When Ga substituting for Zn (next to 4 Ir and 6 Zn) in SrIr5Zn7 (space group C2) (1 in 14) is calculated with rev-vdW-DF2 (remark: doubtful: it includes the strain energy of another functional's geometry), the substitutional energy is -0.28 eV.

We ran r²SCAN+D3(BJ) on Hg substituting for Cd in BaPt2Cd4 (space group P42/mnm) (1 in 16) and found that its substitutional energy is 0.15 eV.

When the (100) CoIrCaSi$_{2}$ surface (space group No. 119) (t$_{film}$ = 7.9 Å) is calculated with r2SCAN meta-GGA, the surface formation energy is 1.94 J/m^2.

As measured, InCuS2 (I-42d) has a band gap of 1.5 eV (chalcopyrite). When chalcopyrite InCuS$_{2}$ is calculated with HSE12, the calculated band gap is 1.71 eV.

We ran HISS on LaY2IrO7 (space group Cmcm) (remark: doubtful: it includes the strain energy of another functional's geometry) and found that its excess enthalpy over a mechanical mixture of Cmcm La$_{3}$IrO$_{7}$ and Cmcm Y$_{3}$IrO$_{7}$ is -29.80 meV per atom.

When Sb substituting for Pt (site 1 of 2) in SnPt3Se8 (space group C2/m) (1 in 6) is calculated with r²SCAN+rVV10 (remark: doubtful: it includes the strain energy of another functional's geometry), the substitutional energy is 1.04 eV.

We ran optB88-vdW on A15 IrMo$_{3}$ and found that its average DOS within approximately ±0.4 eV of the Fermi level is 1.113 states/eV per atom.

We ran r²SCAN+SOC on the (100) surface of TaPt5 (space group Cmmm) (9.8 Å film) and found that its average DOS within approximately ±0.2 eV of the Fermi level is 0.727 states/eV per atom.

In the lab, HfO2 (PbCl2 type, Pnma) shows a bulk modulus of 340 GPa. When tetragonal HfO$_{2}$ is calculated with SevenNet-l3i5 (machine-learned potential), the B$_{0}$ is 174 GPa.

We ran r2SCAN meta-GGA on the point defect Se$_\text{C}$ in GaAuCr$_{4}$C$_{2}$ (space group No. 187) (1 out of 8) (remark: doubtful) and found that its spin polarization P close to the Fermi level is -0.17 %, its net spin magnetic moment per cell is 7.37 Bohr magnetons and its largest atomic spin magnetic moment is 2.685 Bohr magnetons.

We ran r2SCAN meta-GGA on the (10$\bar{1}$0) GaRu$_{3}$Sc$_{4}$ surface (space group No. 166) (t$_{film}$ = 5.2 Å) and found that its mean distance to the closest neighbouring atom is 2.526 Å, its distance between the top and bottom atomic planes of the slab is 4.534 Å and its minimum nearest-neighbour distance is 2.371 Å.

We ran r²SCANh on the point defect Na$_\text{Ba}$ (site 2 of 2) in TiBaO$_{3}$ (space group No. 20) (1 out of 6) and found that its calculated HOMO-LUMO energy gap ΔE$_{HL}$ is 1.579 eV, its net spin magnetic moment per cell is 1 Bohr magnetons and its largest atomic spin magnetic moment is 0.446 Bohr magnetons.

We ran GAM on In substituting for Pd (4-fold site) in Sr2PtPd3Si4 (space group C222) (1 in 9) (remark: doubtful: it includes the strain energy of another functional's geometry) and found that its substitutional energy is 1.65 eV.

When the (100) Al$_{2}$In$_{3}$P$_{3}$As$_{2}$ surface (space group No. 44) (t$_{film}$ = 8.2 Å) is calculated with WC (remark: doubtful: it includes the strain energy of another functional's geometry), the surface formation energy is 0.73 J/m^2.

When Mg3PtAl3Ge2 (space group P-62m) is calculated with r²SCAN+SOC, the average DOS within approximately ±0.2 eV of the Fermi level is 0.203 states/eV per atom.

In the lab, TaGe2 (P6422) shows a volume of 15.79 Å³/atom (diffraction). When C40 TaGe$_{2}$ is calculated with PET-OMat-S (machine-learned potential), the volume is 16.5 Å3/atom.

When the neutral point defect N$_\text{i}$ in Cr$_{2}$CaB$_{6}$ (space group No. 71) (calculated in a cell of 27 atoms) is calculated with r2SCAN meta-GGA, the average DOS within approximately ±0.4 eV of the Fermi level is 0.407 states/eV per atom.

When the point defect As$_\text{Sn}$ in GeSi$_{3}$C$_{3}$Sn (space group No. 6) (1 out of 4) is calculated with HSE06 hybrid DFT, the average DOS within approximately ±0.4 eV of the Fermi level is 0.045 states/eV per atom.

We ran r2SCAN meta-GGA on the (110) NiPt$_{2}$Co surface (space group No. 123) (t$_{film}$ = 7.5 Å) and found that its mean distance to the closest neighbouring atom is 2.586 Å, its distance between the top and bottom atomic planes of the slab is 5.694 Å and its minimum nearest-neighbour distance is 2.567 Å.

We ran HSE06 hybrid DFT on a (110) film of ZnRhRuTi (with a thickness of about 8 Å) and found that its work function φ is 4.41 eV.

We ran HSEsol on the point defect Cd$_\text{Zn}$ in Ga$_{2}$ZnAuSc$_{4}$ (space group No. 166) (1 out of 4) and found that its average DOS within approximately ±0.4 eV of the Fermi level is 0.446 states/eV per atom.

In experiments on undoped Ga2S3 (Cc), the band gap is 3.2 eV. We ran HSE06 hybrid DFT on the point defect Na$_\text{Ga}$ (site 1 of 2) in alpha′-Ga$_{2}$S$_{3}$ (space group No. 9) (Na doping level: 6.25%) and found that its calculated width of the largest electronic gap close to E$_{F}$ is 1.986 eV and its calculated HOMO-LUMO energy gap ΔE$_{HL}$ is 1.986 eV.

We ran r2SCAN meta-GGA on the point defect Si$_\text{N}$ (site 1 of 3) in Al$_{5}$InN$_{3}$P$_{3}$ (space group No. 156) (1 out of 12) and found that its substitutional energy is 4.07 eV.

We ran HSE06 hybrid DFT on a sheet of SnSe (space group P21/m) (2 layers) (remark: doubtful: the cells may differ in a second way, such as a distortion that only some of them made, so their differences needn't come from the stated change) and found that its electron band mass is 0.17 m₀.